Computed values

With DFT (LDA), we obtain for BaCaN4 [C2] an average DOS within approximately ±0.4 eV of the Fermi level of 0.476 states/eV per atom. Measurements on O2 Te1 (tetragonal, P41212) find a density of 5.99 g/cm³ (298 K, X-ray density). With DFT-HSE06, we obtain for O2 Te1 [Fdd2] a b-axis lattice constant of 10.34 Å, a c-axis lattice parameter of 4.556 Å, a calculated density of 5.453 g/cc, an average nearest-neighbor distance ⟨d_NN⟩ of 1.871 Å, a d_min(Te–first shell) of 1.871 Å and a longest Te bond length in the first coordination shell of 2.113 Å. Calculations on Hf3VN4 [P-6m2] with DFT-PBEsol yield an elastic tensor component C33 of 554.9 GPa, an elastic tensor component C44 of 105.5 GPa, a ν_H of 0.281, an aggregate compressional wave velocity V_P of 6.171 km/s, a polycrystalline shear wave velocity of 3.407 km/s and an elastic-constant Debye temperature T_D of 513.1 K. Calculations on Mg3 Se5 Sn2 [R-3m] with DFT-PBEsol yield a theoretical E_g of 0.42 eV. With r2SCAN+rVV10, we obtain for As1 Ga1 In1 N1 [Pmc21] (remark: doubtful: it includes the strain energy of another functional's geometry) a ΔE_f of -0.30 eV per atom. Calculations on Sn9Si [R3m] with r2SCAN+SOC yield a theoretical E_g of 0.00 eV. Measurements on Mg3NSb (Pm-3m) find a smallest direct gap of 1.3 eV (film, 295 K, optical absorption onset). With MVS, we obtain for Mg3NSb [Pm-3m] (on the lattice of Mg3NBi) a theoretical minimum direct band gap of 1.761 eV. With TM, we obtain for Ag1 Ga2 Pd1 Ti2 [P-6m2] an atomic volume of 15.5 Å³/atom. With HSE03, we obtain for Al1 B1 N2 [Pm] (pressurized to 10 GPa) a theoretical E_g of 4.17 eV. Calculations on C3 Ge4 Sn3 [Cm] with DFT-PBEsol yield a maximum zone-centre vibrational frequency of the computational cell of 683.0 cm^-1. With PET-OMAD-S (machine-learned potential), we obtain for Na1 Sc1 Te2 [P-421m] a ΔE_f of -1.04 eV per atom. With DFT-PBEsol, we obtain for Al1 Cu2 S1 Se3 Tl1 [P1] an atomic volume of 22.3 Å³/atom.